First-principles data

We ran Stillinger-Weber (force field) on cubic zinc sulphide (+1.5% shear strain between [110] and [001]) and found that its softest optical mode frequency at q = 0 (negative if unstable) is 472.3 cm-1.

We ran GGA-PBE on LiLaBi2O7 (space group I-4m2) (+3.6% shear strain between [100] and [001]) and found that its strain energy is 1.299 meV atom⁻¹ and its shear component of the stress tensor is 0.716 GPa.

We ran HSE06@PBE on Ga5AlN6 (space group #157) (+1.5% biaxial strain in the (0001) plane) and found that its calculated E_g (direct) is 3.368 eV.

We ran RPBE on CdSnS2 (space group #99) (at 2 GPa) and found that its mean carrier speed at the Fermi energy is 4.118 10⁵ m/s.

We ran GGA-PBEsol on Na3BiSe4 (space group I-43m) and found that its B_0 is 21 GPa.

We ran vdW-DF on W2Nb2Si3Ge (space group #25) and found that its D(E) averaged from about 0.2 eV below to about 0.2 eV above E_F is 0.555 states/eV per atom.

We ran GGA-PBE on yttrium niobate (space group #4) and found that its cell volume per atom is 12.3 A^3/atom. In the lab, YNbO4 (C2/c) shows a volume of 12.36 Å³/atom (diffraction).

We ran WC on Cd2AsCl (space group #160) (+0.8% biaxial strain in the (0001) plane) and found that its cell volume per atom is 28.0 A^3/atom.

When Ta3VO10 (space group #38) is calculated with r²SCAN (remark: doubtful: the cell's symmetry or starting geometry may have kept it from a lower structure), the effective mass of electrons is 1.52 m_0.

When CuZnO2 (space group #160) is calculated with GGA-PBE, the D(E) averaged from about 0.2 eV below to about 0.2 eV above E_F is 0.640 states/eV per atom and the mean carrier speed at the Fermi energy is 2.354 10⁵ m/s.

When 3C-SiC (space group F-43m) (+1.5% biaxial strain in the (110) plane) is calculated with GGA-PBE, the softest optical mode frequency at q = 0 (negative if unstable) is 742.5 cm-1, the average electronic part of the relative permittivity is 7.039 and the long-wavelength refractive index n_∞ averaged over polarisation directions is 2.653. Measurements on unstrained SiC (3C, F-43m) find an electronic permittivity of 6.52 (300 K) and a refractive index of 2.64 (at 620 nm, 293 K).

We ran PET-OMat-S (machine-learned potential) on Cr4GaAlC2 (space group #187) and found that its E_f is -0.19 eV/atom.